First-principles data

According to GFN1-xTB (tight binding), GeSi7C8 (R3m) has a hole effective mass (harmonic mean over directions) of 0.979 m₀.
At the HISS+SOC level, GaZn2Zr (Fm-3m) shows an atomic volume of 17 Å³/atom.
According to LDA, Bi2Sb2S3 (R-3m) has an atomic volume of 26 Å³/atom.
According to LDA, MgCaSe2 (P4/mmm) has an atomic volume of 22 Å³/atom.
According to r2SCAN+SOC, In2Ag2MgLa (P-3m1) (constrained to the SrMgAg2In2 lattice) has a density of states within about 0.2 eV of the Fermi energy of 0.566 states/eV per atom.
At the GGA-PBEsol level, GaHf4Si (I422) (remark: without LO-TO splitting) shows a top zone-centre optical mode of 315 cm⁻¹.
According to HSE, dicobalt boride (I4/mcm) (remark: without LO-TO splitting) has a top zone-centre optical mode of 685 cm⁻¹.
According to MACE-MPA-0 (machine-learned potential), Mo3Nb6ZrHf2 (Cmmm) has an atomic volume of 18 Å³/atom.
At the r2SCAN+rVV10 level, ReCaBr5Cl (P1) (remark: not the ground state) shows a total magnetic moment per atom of 0.4 μB per atom.
At the r²SCAN level, BiCdCsBr6 (P312) shows an atomic volume of 42 Å³/atom.
According to HISS, niobium arsenide (I41md) (+2% equibiaxial strain in (110)) has an energy relative to the unstrained structure of 17.95 meV atom⁻¹ and a mean in-plane normal stress in the tension-positive convention of 8.030 GPa.
Measurements on unstrained In2O3 (cubic, Ia-3) find a band gap of 2.8 eV. At the r²SCAN level, rhombohedral indium(III) oxide (-0.75% equibiaxial strain in (11-20)) shows a theoretical lowest direct band-gap energy E_dir of 1.864 eV.
At the GGA-PBEsol level, MgCd2HgSeTe3 (Cm) shows a theoretical VBM–CBM gap of 0.4 eV.
According to LDA, SnCoO2 (P63/mmc) has an atomic volume of 12 Å³/atom.
According to MACE-MPA-0+D3(BJ) (machine-learned potential), TlBa2O3Br (P4/nmm) has a lowest ω_opt(Γ) (< 0 if imaginary) of -69.04 cm⁻¹.
At the PET-OMat-S (machine-learned potential) level, HfNiCuIn (F-43m) (-3% biaxial strain in the (001) plane, other dimensions held) shows an energy relative to the unstrained structure of 27.33 meV atom⁻¹ and a mean in-plane normal stress in the tension-positive convention of -9.940 GPa.
According to MACE-MPA-0 (machine-learned potential), Al4GeO8 (C2/m) (-2% uniaxial strain along [100]) has an energy relative to the unstrained structure of 2.084 meV atom⁻¹ and a σ (uniaxial, tension positive) of -3.153 GPa.
According to N12-SX, B2 GaCo (Pm-3m) (+1% equibiaxial strain in (111)) has a theoretical VBM–CBM gap of 0.0 eV.
According to r²SCAN, K2NaH3F6 (C2/m) has an effective mass of electrons of 0.64 m₀.
According to r²SCAN, CuSrLiCl5F (P1) has a formation energy from the elements of -1.8 eV/atom.
According to r2SCAN+D3(BJ), CdI2-type silicon disulfide (uniaxial strain ε = +0.75% along [11-20]) has a mean lateral strain ε_lat of -0.114 %.
At the HSE level, TiBa2S2Te2 (I4/mmm) (remark: doubtful: it includes the strain energy of another functional's geometry) shows a formation energy from the elements of -1.8 eV/atom.
According to GFN1-xTB (tight binding), In4As3Sb (R3m) (-1% equibiaxial strain in (0001)) has an energy relative to the unstrained structure of 1.340 meV atom⁻¹ and a mean in-plane normal stress in the tension-positive convention of -0.724 GPa.
At the r²SCAN level, Ag5Co (Cmmm) (remark: not the ground state; doubtful) shows a DOS spin polarization near EF of -13.20 %.
According to WC, Al3AuRu2 (P4/mmm) has a density of states within about 0.2 eV of the Fermi energy of 0.237 states/eV per atom.
According to LDA, MgSr2BaO (P4/mmm) has an atomic volume of 29 Å³/atom.
According to r²SCAN, Li3Cs2At5 (C2/m) (+3.6% equibiaxial strain in (100)) has a lowest ω_opt(Γ) (< 0 if imaginary) of -46.85 cm⁻¹.
In the lab, YZn2 (Imma) shows a formation enthalpy of -143.8 kJ/mol (powder, 298 K, zinc vapour pressure by dew point). At the SevenNet-0 (machine-learned potential) level, YZn2 (P-62m) shows a formation energy from the elements of -0.4 eV/atom.
According to LDA, SnV2 (I4/mmm) (pressure: 3 GPa) (remark: without LO-TO splitting) has a top zone-centre optical mode of 299 cm⁻¹.
According to BLYP, AgPtY2 (Amm2) (remark: doubtful: it includes the strain energy of another functional's geometry) has a formation energy from the elements of -0.9 eV/atom.
According to HSE, Cu2BaP4 (Fddd) has an atomic volume of 21 Å³/atom.
At the MACE-MPA-0 (machine-learned potential) level, Cd4SSe2Te (R3m) ((10-10) biaxial strain, ε∥ = +2%, ε⊥ = 0) shows an energy relative to the unstrained structure of 6.680 meV atom⁻¹ and a mean in-plane normal stress in the tension-positive convention of 1.668 GPa.